DFT results

formula, symmetry, theory, atomic volume [Å3/atom], lab value
InLaSrSeS3, "Pmc2_1, no. 26", r2SCAN+rVV10, 24.8, -
Tm2SbTe3, "P-4m2, no. 115", r2SCAN+rVV10, 27.6, -
NiHg2O, R3m, r²SCAN, 17.1, -
Ti4KO4N2, "P2_1/m, no. 11", r²SCAN, 12.3, -
BaBe2O3, Cmcm, r²SCAN, 13.6, -
GaNaSe2, "I-42d, no. 122", r2SCAN+rVV10, 25.8, -
chalcopyrite copper iron sulfide, -, r²SCAN, 18.0, volume 18.22 Å³/atom (diffraction)
NbCa2Na3O6, "Fddd, no. 70", GGA-PBEsol, 12.6, -
Ni4Mg18Li17, "I4/mmm, no. 139", GGA-PBEsol, 18.5, -
BiScNa, "I4/mmm, no. 139", r2SCAN+rVV10, 28.6, -
Cu3NaGe4O12, "Im-3, no. 204", r²SCAN, 9.2, -
TiVMnFe, F-43m, r²SCAN, 13.3, -
RuSbAs, "P2_1/c, no. 14", r²SCAN, 19.1, -
In2YBa2O3, "P4/nmm, no. 129", r²SCAN, 22.5, -
CdHg3Ca2O6, "C2/m, no. 12", r²SCAN, 16.9, -
Bi11InPd6, "Pmm2, no. 25", r²SCAN, 25.9, -
K2TaNbO6, P4/mmm, HSE, 12.6, -
triclinic CaGe2O5, -, r²SCAN, 11.1, volume 11.35 Å³/atom (diffraction)
Sn3La5C, "P6_3/mcm, no. 193", r²SCAN, 30.6, -
Ga2In4SbAs5, "Pmm2, no. 25", r²SCAN, 27.5, -
ScAsS, "P4/nmm, no. 129", r2SCAN+rVV10, 18.0, -
LuAlO3, P63cm, r²SCAN, 11.2, -
Al2Co6Fe14MnCr, "Pmm2, no. 25", r²SCAN, 11.9, -
Ir2Cs3H9, "R-3c, no. 167", r²SCAN, 18.8, -
Ca10Ti9H4O26, Pm, r2SCANh, 11.4, -
Ta4C3, "Pm-3m, no. 221", r²SCAN, 12.4, -
KNaO, P4/nmm, r²SCAN, 16.2, -
Be31InTe32, P-43m, r²SCAN, 23.2, -
Mo4Ge3Si5, "P4/nmm, no. 129", r²SCAN, 14.0, -
Co2O3 (cobaltic oxide), "C2/m, no. 12", r2SCAN+U+rVV10, 10.4, -
V2Gd2O2Se3, "P6_3/mmc, no. 194", r²SCAN, 18.3, -
In2Mo3O12, C2/c, r²SCAN, 12.8, -